{"compound": "NbWS₂Se₂", "space_group": "P6̄m2, #187", "system": "-1% biaxial strain in the (0001) plane", "method": "r²SCAN+rVV10", "calculated band gap [eV]": 0.0}
{"compound": "Li2MgZrO4", "space_group": "I-4m2", "system": "+1.6% uniaxial strain along [001], other dimensions held", "method": "DFT (PBEsol)", "lowest optical phonon at the zone centre (negative if imaginary) [cm⁻¹]": -92.10, "mean electronic relative permittivity": 4.022, "long-wavelength refractive index (mean over directions)": 2.006, "birefringence (extraordinary less ordinary index)": 0.034}
{"compound": "wurtzite GaAs", "space_group": "P63mc", "system": "-1.2% biaxial strain in the (0001) plane", "method": "PET-OMat-S+D3(BJ) (machine-learned potential)", "volume [Å³/atom]": 23, "expt.": "unstrained GaAs (F-43m): volume = 22.59 Å³/atom (diffraction)"}
{"compound": "silver", "method": "DFT (PBEsol)", "elastic constant C44 [GPa]": 53.14, "melting point [K]": 1197, "Poisson's ratio (Hill average)": 0.366, "longitudinal speed of sound in a polycrystal [km/s]": 3.913, "transverse speed of sound in a polycrystal [km/s]": 1.799, "elastic Debye temperature [K]": 236.3, "expt.": "C44 = 46 GPa (single crystal, 300 K), melting point = 960 °C (99.99% pure), Poisson's ratio = 0.38 (bulk), longitudinal speed of sound = 3600 m/s, or 3.6 km/s (typical value), transverse speed of sound = 1.59 km/s (293 K, isotropic solid), Debye temperature = 225 K (bulk)"}
{"compound": "SrNiOTe", "space_group": "Cmcm, #63", "method": "DFT (PBEsol)", "remark": "without LO-TO splitting", "highest zone-center phonon [cm-1]": 514}
{"compound": "Ca6N2SbAs", "space_group": "Fm-3m", "system": "-1.2% biaxial strain in the (110) plane", "method": "PET-OMat-S (machine-learned potential)", "volume [Å³/atom]": 22}
{"compound": "wüstite (iron(II) oxide)", "method": "DFT (PBEsol)", "magnetic moment [μB/atom]": 2.0}
{"compound": "TaTiC₂", "space_group": "P4/mmm, #123", "method": "DFT (PBEsol)", "density of states within about 0.2 eV of the Fermi level [states/eV per atom]": 0.296, "mean Fermi velocity [10⁵ m/s]": 6.951}
{"compound": "In₂PSb", "space_group": "P4̄m2, #115", "method": "DFT (r2SCAN)", "formation energy [eV/atom]": -0.3}
{"compound": "Sr2HfNbO6", "space_group": "I4/m", "method": "WC", "volume [Å³/atom]": 13}
{"compound": "MnRu₃", "space_group": "P4/mmm, #123", "method": "DFT (PBE)", "remark": "doubtful", "density of states within about 0.2 eV of the Fermi level [states/eV per atom]": 1.283, "mean Fermi velocity [10⁵ m/s]": 4.344}
{"compound": "TaNb₅N₆", "space_group": "Imm2, #44", "system": "-3% uniaxial strain along [001]", "method": "DFT (r2SCAN)", "calculated band gap [eV]": 0.0}
{"compound": "NaLiGa2Se4", "space_group": "C2221", "method": "PBE+D3", "remark": "doubtful: it includes the strain energy of another functional's geometry", "formation energy [eV/atom]": -0.9}
{"compound": "Bi₂Se₂Te", "system": "2D form, -1.5% biaxial strain in its plane", "method": "PBE+D3(BJ)", "electron affinity [eV]": 4.5}
{"compound": "TaNb₃N₄", "space_group": "R3̄m, #166", "system": "at 2 GPa", "method": "DFT (PBE)", "lattice constant a [Å]": 3.123, "lattice constant c [Å]": 30.47, "density [g/cm³]": 9.978, "mean distance to the nearest neighbour [Å]": 2.196, "shortest distance from N to its first shell of neighbours [Å]": 2.185, "longest distance from N to its first shell of neighbours [Å]": 2.231}
{"compound": "LaYGa2O6", "space_group": "R32", "system": "at 5 GPa", "method": "DFT (LDA)", "hole mass (harmonic mean over directions) [m_e]": 1.597}
{"compound": "CSiO₄", "space_group": "C222₁, #20", "method": "MACE-MPA-0 (machine-learned potential)", "lowest optical phonon at the zone centre (negative if imaginary) [cm⁻¹]": 83.62}
{"compound": "Hf₃TiC₄", "space_group": "Cmmm, #65", "system": "+4.5% shear strain between [010] and [100]", "method": "LAK", "density of states within about 0.2 eV of the Fermi level [states/eV per atom]": 0.116}
{"compound": "Mn₆RuPtN₂", "space_group": "P4/mmm, #123", "method": "SevenNet-0 (machine-learned potential)", "remark": "without LO-TO splitting", "highest zone-center phonon [cm-1]": 485}
{"compound": "TaNbO₄", "space_group": "P2₁/c, #14", "system": "-1.5% uniaxial strain along [100]", "method": "DFT (r2SCAN)", "lattice constant a [Å]": 5.644, "lattice constant b [Å]": 4.998, "lattice constant c [Å]": 5.703, "density [g/cm³]": 7.970, "mean distance to the nearest neighbour [Å]": 2.001, "shortest distance from O to its first shell of neighbours [Å]": 1.998}
{"compound": "rhombohedral Sb", "space_group": "R-3m", "system": "+1.2% uniaxial strain along [0001]", "method": "PET-OMat-S (machine-learned potential)", "volume [Å³/atom]": 32, "expt.": "unstrained Sb (R-3m): volume = 30.21 Å³/atom (299 K, diffraction)"}
{"compound": "L10 ZnPd", "space_group": "P4/mmm", "method": "DFT (PBEsol)", "volume [Å³/atom]": 14, "expt.": "volume = 14.06 Å³/atom (diffraction)"}
{"compound": "InAl₃P₂As₂", "space_group": "P3m1, #156", "method": "DFT (PBEsol)", "remark": "doubtful", "mean electronic relative permittivity": 9.752, "long-wavelength refractive index (mean over directions)": 3.123}
{"compound": "NbSiC₂", "space_group": "P3m1, #156", "method": "PET-OMat-S (machine-learned potential)", "elastic constant C44 [GPa]": 23.08, "Poisson's ratio (Hill average)": 0.354}